Calculated properties

Task: estimate the DFT (r2SCAN) result for SnPbSeTe (#129).
Answer: computed direct gap Eg,dir 0.240 eV

Task: estimate the HSE06@PBE result for NaBaBi(10-10) surface (#189) (22.3 Å film).
Answer: computed direct gap Eg,dir 0.805 eV

Q: What does PBE0@PBE give for Ge-I(001) surface (4.3 Å film, hydrogen-capped)?
A: The computed direct gap Eg,dir is 3.883 eV.

Task: estimate the PBE+D3(BJ) result for ordered Hg0.4Zn0.6S0.8Se0.2 (#160).
Answer: computed direct gap Eg,dir 0.551 eV

Q: What does HSEsol give for CaCdI4 (P2/m)?
A: The computed direct gap Eg,dir is 3.257 eV.

Q: What does HSE06@PBE give for the (110) surface of AlTaO4 (I41md) (4.6 Å film)?
A: The computed direct gap Eg,dir is 5.668 eV.

Q: What does DFT-PBE give for a (100) film of SnGeSiN4 (about 14 Å thick (on the ordered crystal's own axes)) (remark: doubtful: the gap is so narrow that the bands may be crossed or inverted)?
A: The computed direct gap Eg,dir is 0.120 eV.

Q: What does GLLB-SC give for ordered MoS1.5Se0.5 (#12)?
A: The computed direct gap Eg,dir is 1.747 eV.

Q: What does HSE06@PBE give for the (11-20) surface of Pb3SSeTe (P3m1) (6.4 Å film)?
A: The computed direct gap Eg,dir is 1.147 eV.

Task: estimate the hybrid DFT (HSE06) result for GaAlNP(11-20) surface (#156) (8.9 Å film).
Answer: computed direct gap Eg,dir 1.422 eV

Q: What does hybrid DFT (HSE06) give for PbGePBr (#31)?
A: The computed direct gap Eg,dir is 1.528 eV.

Measurements on bulk YZnAsO (P4/nmm) find a band gap of 1.9 eV (optical).
Task: estimate the HSE06@PBE result for the (100) surface of YZnAsO (P4/nmm) (4.0 Å film).
Answer: computed direct gap Eg,dir 1.735 eV

Task: estimate the DFT (r2SCAN) result for CaMgGe2Si2(11-20) surface (#160) (3.8 Å film) (remark: doubtful: the gap is so narrow that the bands may be crossed or inverted).
Answer: computed direct gap Eg,dir 0.198 eV

Task: estimate the hybrid DFT (HSE06) result for GaVC2(11-20) surface (#186) (8.2 Å film).
Answer: computed direct gap Eg,dir 1.248 eV

Task: estimate the BLYP result for ordered Sn2.5Ge0.5C2(11-20) surface (#160) (7.5 Å film).
Answer: computed direct gap Eg,dir 0.506 eV

Q: What does DFT-PBEsol give for MgTaNbO6(100) surface (#102) (4.8 Å film)?
A: The computed direct gap Eg,dir is 2.892 eV.